First-principles data

Calculations on Sr [Im-3m] with PET-MAD-S 1.6 (machine-learned potential) yield a V/N of 55.7 Å³ per atom. In the lab, Sr (Fm-3m) shows a volume of 56.32 Å³/atom (diffraction).

Calculations on monoclinic GaSbSe<sub>2</sub>Te [Cm] with PBE+D3(BJ) (remark: doubtful) yield an electronic density of states near the Fermi level (within about 0.2 eV) of 0.184 states/eV per atom.

Calculations on AgInAsCl [P3m1] (-1% biaxial strain in the (0001) plane) with DFT (PBEsol) (remark: without LO-TO splitting) yield a highest-frequency Γ mode without LO–TO splitting of 239 cm⁻¹.

With DFT (PBEsol), we obtain for trigonal ordered Cd<sub>0.2</sub>Zn<sub>0.8</sub>S [P3m1] (-1% biaxial strain in the (0001) plane) a directional harmonic mean hole mass ⟨1/m<sub>h</sub>*⟩⁻¹ of 0.594 m0, a strain energy per atom of 2.051 meV/atom and a direction-averaged in-plane stress σ<sub>ip</sub> (positive for tension) of -1.400 GPa.

Calculations on InGa3Se2S2 [P3m1] with TPSS yield a directional harmonic mean hole mass ⟨1/m<sub>h</sub>*⟩⁻¹ of 0.303 m0.

With SCAN, we obtain for rhombohedral ordered MgSn<sub>0.5</sub>Si<sub>0.5</sub>O<sub>3</sub> [R3] a calculated direct gap E<sub>g</sub>,dir of 4.034 eV.

Calculations on cubic GaLi [Fd-3m] with DFT (PBEsol) yield a calculated density of 4.398 g cm⁻³, a mean nearest-neighbour (NN) spacing of 2.659 Å, a cell parameter a of 6.141 Å and an average of the 8 shortest interatomic distances from the Ga site of 2.659 Å. When it is measured, a = 6.195 Å.

Calculations on monoclinic AsO<sub>8</sub>TaY<sub>2</sub> [Cm] (on the lattice of Y2TaPO8) with r2SCAN meta-GGA yield a calculated E<sub>gap</sub> of 3.43 eV.

Calculations on cubic hafnia [Fm-3m] with RPBE (remark: doubtful: it includes the strain energy of another functional's geometry) yield a total-energy difference E − E_Pca21 of 60.93 meV/atom.

Calculations on Ti2Nb3N5 [P-6m2] (-0.8% biaxial strain in the (0001) plane) with DFT-LDA yield a V/N of 9.9 Å³ per atom.

With DFT (PBE), we obtain for monoclinic ordered Sn<sub>1.5</sub>Ge<sub>1.5</sub>N<sub>4</sub> [Pm] (+2.25% biaxial strain in the (100) plane, other dimensions held) a mean nearest-neighbour (NN) spacing of 1.936 Å, a minimum distance from Sn to its nearest neighbors of 2.025 Å and a longest Sn bond length in the first coordination shell of 2.126 Å.

With DFT (PBEsol), we obtain for hexagonal As<sub>2</sub>PTlZn<sub>3</sub> [P-6m2] an electronic density of states near the Fermi level (within about 0.2 eV) of 0.447 states/eV per atom.

With DFT (PBEsol), we obtain for rhombohedral IInKP [R3m] a calculated direct gap E<sub>g</sub>,dir of 1.163 eV.

Calculations on rhombohedral ordered AlP<sub>0.75</sub>Sb<sub>0.25</sub> [R3m] (+1% uniaxial strain along [0001]) with PET-MAD-S 1.6+D3(BJ) (machine-learned potential) yield a V/N of 22.3 Å³ per atom.

Calculations on Zr2I3Br3 [Pm] with PBE+D3(BJ) yield a lowest Γ-point phonon frequency excluding acoustic modes (imaginary reported as negative) of 43.19 cm⁻¹.

Calculations on ErAl₂Ge₂ [P3̄m1] with DFT (PBEsol) yield a calculated density of 5.984 g cm⁻³, a mean nearest-neighbour (NN) spacing of 2.612 Å, a cell parameter a of 4.194 Å, a c-axis lattice parameter of 6.676 Å and an average of the 6 shortest interatomic distances from the Er site of 2.947 Å. When ErAl2Ge2 (P-3m1) is measured, the density is 6.032 g/cm³ (Al2CaSi2 type, X-ray density, powder XRD Rietveld) and a = 4.178, c = 6.67 Å (Al2CaSi2 type, X-ray powder Rietveld).

With DFT (PBE), we obtain for trigonal ordered Sn<sub>0.75</sub>Si<sub>0.25</sub> [P3m1] a lowest Γ-point phonon frequency excluding acoustic modes (imaginary reported as negative) of 36.08 cm⁻¹.

Calculations on cubic germanium telluride with HSEsol yield a calculated E<sub>gap</sub> of 0.33 eV. Experimentally, GeTe (distorted rock salt, R3m) has a band gap of 0.6 eV.

Calculations on beta-tin nitride [P6<sub>3</sub>/m] with DFT (PBEsol) yield a ΔE<sub>f</sub> of 0.20 eV per atom.

With DFT-LDA, we obtain for cubic Rb<sub>2</sub>Te (rubidium telluride) [Fm-3m] (on the lattice of K2Te) a Poisson's ratio (Voigt–Reuss–Hill average) of 0.424, a v<sub>L</sub> (polycrystal) of 2.808 km/s, a polycrystalline transverse sound velocity of 1.021 km/s and a Debye temperature derived from elastic moduli of 99.55 K.

Calculations on monoclinic ordered Al<sub>0.6</sub>In<sub>0.4</sub>P<sub>0.6</sub>Sb<sub>0.4</sub> [Cm] with DFT (PBEsol) (remark: doubtful) yield a conduction-band effective mass of 0.10 m0.

Calculations on monoclinic ordered Y<sub>3</sub>Sc<sub>0.5</sub>Al<sub>0.5</sub>N<sub>4</sub> [C2/m] with DFT (PBEsol) (remark: doubtful: the gap is so narrow that the bands may be crossed or inverted) yield a calculated E<sub>gap</sub> of 0.12 eV.

Calculations on PtNiTe2 [P-3m1] (-0.75% uniaxial strain along [1-100]) with DFT (PBE) yield a V/N of 20.3 Å³ per atom.

With DFT (PBEsol), we obtain for rhombohedral ordered Ge<sub>0.9</sub>Si<sub>0.1</sub> [R3m] (-1.2% biaxial strain in the (0001) plane) a V/N of 22.1 Å³ per atom.